Computed values

## Al$_{2}$PtCo$_{2}$ in I4/mmm
LAK results
net spin moment: 0.61 μB per atom

## Cd$_{3}$Na$_{2}$Te$_{4}$ in P$\bar{4}$3m
PET-OMat-S (machine-learned potential) results
ΔE$_{f}$: -0.58 eV atom⁻¹

## Pd$_{3}$IrSi$_{4}$ in Pm
optB86b-vdW results
N(E) within ~0.2 eV of E$_{F}$: 0.236 states/eV per atom

## thortveitite-type Mg$_{2}$As$_{2}$O$_{7}$ in C2/m, +2% [100] uniaxial strain
r²SCAN results
E(ε) − E(0): 1.609 meV per atom
σ (uniaxial, tension positive): 2.411 GPa

## Pd$_{2}$Pt$_{2}$GeSi$_{3}$ in Pm
LAK results
remark: doubtful: it includes the strain energy of another functional's geometry
ΔE$_{f}$: -0.42 eV atom⁻¹

## CuW$_{3}$ in P2/m
SCAN results
N(E) within ~0.2 eV of E$_{F}$: 0.647 states/eV per atom

## Al$_{2}$GaN$_{3}$ in Cm, -0.75% (010) biaxial strain
LDA results
hole conductivity effective mass (directional harmonic mean): 0.649 mₑ

## AuNiSn2 in P-3m1
vdW-DF results
N(E) within ~0.2 eV of E$_{F}$: 0.534 states/eV per atom
mean carrier speed at the Fermi energy: 6.565 10⁵ m/s

## TaWCSi in R3m
PBE results
average volume per atom: 13.7 Å³ per atom

## In$_{3}$LiAs$_{2}$Se$_{2}$ in P$\bar{4}$m2
HSE06 results
computed smallest valence-to-conduction band gap at the same k-point: 0.949 eV

## NiSi in Pmmn, +2.4% uniaxial deformation along [010], cell otherwise fixed
PBEsol results
remark: without LO-TO splitting
highest phonon wavenumber at q = 0 (without LO–TO splitting): 407 cm⁻¹
observed: NiSi (Pnma): highest zone-centre phonon 398 cm⁻¹ (film, Raman scattering at room temperature)

## SnGe4Si in P3m1
AM05+SOC results
remark: doubtful: it includes the strain energy of another functional's geometry
ΔE$_{f}$: 0.07 eV atom⁻¹

## Ta$_{3}$SeS$_{5}$, ultrathin sheet
PBE results
remark: doubtful
E$_{vac}$ − E$_{F}$: 4.91 eV

## Ag$_{2}$AuSb in P$\bar{6}$m2
PBEsol results
lowest optical-branch frequency at the BZ center (negative for an imaginary mode): 30.30 cm⁻¹

## tetragonal SiS2 in I-42d, -0.75% biaxial strain in the (001) plane
LDA results
lowest optical-branch frequency at the BZ center (negative for an imaginary mode): 120.3 cm⁻¹
relative permittivity ε$_{r}$ (electronic contribution, averaged over directions): 5.809
long-wavelength refractive index n$_{∞}$ averaged over polarisation directions: 2.410
birefringence n$_{∥}$ − n$_{⊥}$ relative to the optic axis: 0.041

## 4H-ZnS, -3% (0001) biaxial strain
HSE06@PBE results
computed band gap: 3.23 eV
observed: unstrained ZnS (4H, P63mc): band gap 3.85 eV